DFT results

crystal, space group, method, remark, result, observed
LiScS2, P-3m1, r2SCAN, -, formation enthalpy -2.00 eV per atom, -
NaCrTe2, P-3m1, PBE, -, atomic volume 26.6 Å^3/atom, -
Ni8Pd4Te5, I4/m, r2SCAN, -, shear modulus 20 GPa; elastic modulus 58 GPa, -
Mg2SiO4, Fd-3m, r2SCAN, -, atomic volume 9.4 Å^3/atom, volume 9.36 Å³/atom (diffraction)
MnZnSi2As4, I-4, r2SCAN, -, crystal density 4.49 g/cm3; energy of cohesion 3.44 eV per atom, -
H2Cl2O5, P1, r²SCAN+D4, -, decomposition energy ΔE_d (compound minus competing phases) 173 meV atom⁻¹, -
NaNiBO3, C2/c, r²SCAN+U, -, atomic volume 9.8 Å^3/atom, -
NaLi4F5, R-3m, r2SCAN, -, formation enthalpy -3.10 eV per atom, -
LaFe2Ni3, Cmmm, r2SCAN, -, formation enthalpy -0.12 eV per atom, -
Bi2NiHfO6, R3, r2SCAN, -, computed lowest direct bandgap 2.83 eV, -
KCaAs, F-43m, r²SCAN+rVV10, -, crystal density 2.63 g/cm3; decomposition energy ΔE_d (compound minus competing phases) 170 meV atom⁻¹; energy of cohesion 2.93 eV per atom, -
RaGa2Cl8, I-4, optB86b-vdW, -, atomic volume 29.8 Å^3/atom, -
TiPtAs, P-62m, r²SCAN+rVV10, -, atomic volume 15.8 Å^3/atom, -
LiReO2F4, P-421m, r²SCAN+rVV10, -, formation enthalpy -2.45 eV per atom, -
thallium tetrathiophosphate, P-421c, HSE06, -, computed band-gap energy 2.50 eV, "Tl3PS4 (Pnma): band gap 2.2 eV (from P K emission and absorption edges, error 0.3 eV, X-ray emission and absorption)"
NaSiB3, R-3m, PBE, -, crystal density 2.32 g/cm3; energy of cohesion 4.97 eV per atom, -
Tl2C2O5, C2, r2SCAN, -, total magnetic moment per atom 0.00 μB per atom, -
LiCo2Se2, I4/mmm, r2SCAN, -, total magnetic moment per atom 0.00 μB per atom, -
LiMoF4, P2/c, HSE06, -, highest magnetic moment on any atom 1.64 μ_B; volume magnetization μ_0M 0.00 T, -
CoTeBr, P3m1, r²SCAN+rVV10, -, crystal density 6.29 g/cm3; decomposition energy ΔE_d (compound minus competing phases) 117 meV atom⁻¹; energy of cohesion 3.28 eV per atom, -
Li2MgAl, Fm-3m, r2SCAN, -, crystal density 1.58 g/cm3; decomposition energy ΔE_d (compound minus competing phases) 46 meV atom⁻¹; energy of cohesion 2.21 eV per atom; DOS at E_F 0.29 per eV per atom, -
BaSm2ZnO5, Pnma, HSE06, 4f levels left out, computed lowest direct bandgap 4.58 eV, -
SrHfN2, P4/nmm, PBE, -, crystal density 7.21 g/cm3; energy of cohesion 6.01 eV per atom, -
rubidium hydroxide, Cmc21, PBE, -, total magnetic moment per atom 0.00 μB per atom, -